{"compound": "cubic perovskite potassium trifluoronickelate", "method": "vdW-DF3-opt2", "elastic constant C33 [GPa]": 162, "elastic constant C44 [GPa]": 35.4, "elastic constant C66 [GPa]": 35.4}
{"compound": "europium hexaboride", "space_group": "Pm-3m", "lab value": "C44 = 60 GPa (single crystal, 200 K, ultrasonic)", "method": "DFT (r2SCAN)", "elastic constant C33 [GPa]": 454, "elastic constant C44 [GPa]": 73.0, "elastic constant C66 [GPa]": 73.0}
{"compound": "PbBi2S4", "space_group": "Pnma", "method": "DFT-PBEsol", "elastic constant C33 [GPa]": 87.8, "elastic constant C44 [GPa]": 38.6, "elastic constant C66 [GPa]": 26.3}
{"compound": "α-moly disilicide", "space_group": "I4/mmm", "lab value": "C33 = 514.5 GPa, C44 = 204.2 GPa, C66 = 200 GPa (C11b, single crystal, 0 K values)", "method": "rev-vdW-DF2", "elastic constant C33 [GPa]": 493, "elastic constant C44 [GPa]": 194, "elastic constant C66 [GPa]": 191}
{"compound": "BaMn2P2", "space_group": "I4/mmm", "method": "r2SCAN+rVV10", "elastic constant C33 [GPa]": 93.7, "elastic constant C44 [GPa]": 32.3, "elastic constant C66 [GPa]": 43.8}
{"compound": "CsCl-type TmCd", "method": "MS2", "elastic constant C33 [GPa]": 88.3, "elastic constant C44 [GPa]": 51.8, "elastic constant C66 [GPa]": 51.8}
{"compound": "hexavanadium tridecaoxide", "space_group": "C2/m", "method": "r2SCAN+rVV10", "elastic constant C33 [GPa]": 292, "elastic constant C44 [GPa]": 63.5, "elastic constant C66 [GPa]": 54.3}
{"compound": "crednerite CuMnO2", "method": "r2SCAN+U", "elastic constant C33 [GPa]": 400, "elastic constant C44 [GPa]": 29.7, "elastic constant C66 [GPa]": 44.7}
{"compound": "sodium bromate", "space_group": "P2_13", "lab value": "C44 = 15.1 GPa (single crystal, 298 K, ultrasonic)", "method": "r2SCAN+D3", "elastic constant C33 [GPa]": 68.6, "elastic constant C44 [GPa]": 17.5, "elastic constant C66 [GPa]": 17.5}
{"compound": "zinc-blende cadmium monosulfide", "space_group": "F-43m", "method": "vdW-DF-cx", "elastic constant C33 [GPa]": 71.1, "elastic constant C44 [GPa]": 23.7, "elastic constant C66 [GPa]": 23.7}
{"compound": "rock-salt lithium chloride", "space_group": "Fm-3m", "lab value": "C44 = 24.95 GPa (single crystal, 295 K)", "method": "vdW-DF-cx", "elastic constant C33 [GPa]": 64.7, "elastic constant C44 [GPa]": 25.5, "elastic constant C66 [GPa]": 25.5}
{"compound": "scheelite hafnium germanate", "method": "AM05", "elastic constant C33 [GPa]": 336, "elastic constant C44 [GPa]": 78.2, "elastic constant C66 [GPa]": 101}
{"compound": "cubic europium(II) titanate", "lab value": "C44 = 116.3 GPa (cubic perovskite, single crystal, 288 K, resonant ultrasound spectroscopy)", "method": "BEEF-vdW", "elastic constant C33 [GPa]": 312, "elastic constant C44 [GPa]": 97.5, "elastic constant C66 [GPa]": 97.5}
{"compound": "wurtzite gallium mononitride", "space_group": "P6_3mc", "lab value": "C33 = 398 GPa (single crystal, 300 K), C44 = 105 GPa (wurtzite), C66 = 115.4 GPa (wurtzite, 0 K, antenna-transmission acoustic resonance)", "method": "AM05", "elastic constant C33 [GPa]": 376, "elastic constant C44 [GPa]": 92.6, "elastic constant C66 [GPa]": 109}
{"compound": "diamond-cubic Ge", "space_group": "Fd-3m", "lab value": "C44 = 67 GPa (cubic, single crystal, 298 K, adiabatic)", "method": "r2SCAN+rVV10", "elastic constant C33 [GPa]": 129, "elastic constant C44 [GPa]": 67.9, "elastic constant C66 [GPa]": 67.9}
{"compound": "CeCoIn5", "space_group": "P4/mmm", "method": "revTPSS", "elastic constant C33 [GPa]": 148, "elastic constant C44 [GPa]": 46.5, "elastic constant C66 [GPa]": 52.8}
{"compound": "HT-lithium cobalt dioxide", "method": "optB86b-vdW", "elastic constant C33 [GPa]": 226, "elastic constant C44 [GPa]": 64.6, "elastic constant C66 [GPa]": 127}
{"compound": "calcium metagermanate perovskite", "space_group": "Pnma", "method": "r2SCANh", "elastic constant C33 [GPa]": 365, "elastic constant C44 [GPa]": 140, "elastic constant C66 [GPa]": 155}
{"compound": "plumbous fluoride", "space_group": "Fm-3m", "lab value": "C44 = 24.54 GPa (cubic, single crystal, 300 K)", "method": "OFR2", "elastic constant C33 [GPa]": 114, "elastic constant C44 [GPa]": 21.4, "elastic constant C66 [GPa]": 21.4}
{"compound": "EuIrGe3", "space_group": "I4mm", "method": "BEEF-vdW", "elastic constant C33 [GPa]": 144, "elastic constant C44 [GPa]": 35.5, "elastic constant C66 [GPa]": 38.4}
{"compound": "α-CsCl", "space_group": "Pm-3m", "lab value": "C44 = 8.04 GPa (CsCl type, single crystal, 298 K)", "method": "HSEsol", "elastic constant C33 [GPa]": 38.5, "elastic constant C44 [GPa]": 9.2, "elastic constant C66 [GPa]": 9.2}
{"compound": "ZnTe", "space_group": "F-43m", "lab value": "C44 = 31.2 GPa (cubic)", "method": "AM05", "elastic constant C33 [GPa]": 68.7, "elastic constant C44 [GPa]": 32.9, "elastic constant C66 [GPa]": 32.9}
{"compound": "forsterite (dimagnesium silicate)", "method": "vdW-DF2", "elastic constant C33 [GPa]": 298, "elastic constant C44 [GPa]": 72.4, "elastic constant C66 [GPa]": 55.0}
{"compound": "diiron arsenide", "space_group": "P4/nmm", "method": "AM05", "elastic constant C33 [GPa]": 349, "elastic constant C44 [GPa]": 26.4, "elastic constant C66 [GPa]": 77.1}
{"compound": "ZrW2O8", "space_group": "P213", "lab value": "C44 = 29.4 GPa (0 K, resonant ultrasound)", "method": "hybrid DFT (HSE06)", "elastic constant C33 [GPa]": 157, "elastic constant C44 [GPa]": 29.8, "elastic constant C66 [GPa]": 29.8}
{"compound": "Ti3AlC2", "space_group": "P63/mmc", "method": "HSEsol", "elastic constant C33 [GPa]": 344, "elastic constant C44 [GPa]": 143, "elastic constant C66 [GPa]": 167}
{"compound": "CaIrO3", "space_group": "Cmcm", "method": "PBE+D3", "elastic constant C33 [GPa]": 342, "elastic constant C44 [GPa]": 62.8, "elastic constant C66 [GPa]": 74.9}
{"compound": "α-silver gallate", "space_group": "R-3m", "method": "optB86b-vdW", "elastic constant C33 [GPa]": 416, "elastic constant C44 [GPa]": 14.2, "elastic constant C66 [GPa]": 75.7}
{"compound": "Cs2W3O9(TeO3)", "space_group": "P6_3", "method": "RPBE", "remark": "it relaxed far from the starting structure", "elastic constant C33 [GPa]": 26.5, "elastic constant C44 [GPa]": 8.5, "elastic constant C66 [GPa]": 28.2}
{"compound": "trichromium dicarbide", "space_group": "Pnma", "method": "revTPSS", "elastic constant C33 [GPa]": 556, "elastic constant C44 [GPa]": 253, "elastic constant C66 [GPa]": 268}
{"compound": "rock-salt muriate of potash", "space_group": "Fm-3m", "lab value": "C44 = 6.2 GPa (rock-salt, single crystal, 293 K)", "method": "r2SCAN+D3", "elastic constant C33 [GPa]": 51.5, "elastic constant C44 [GPa]": 6.3, "elastic constant C66 [GPa]": 6.3}
{"compound": "reedmergnerite (NaSi3BO8)", "method": "DFT (LDA)", "elastic constant C33 [GPa]": 118, "elastic constant C44 [GPa]": 56.9, "elastic constant C66 [GPa]": 37.9}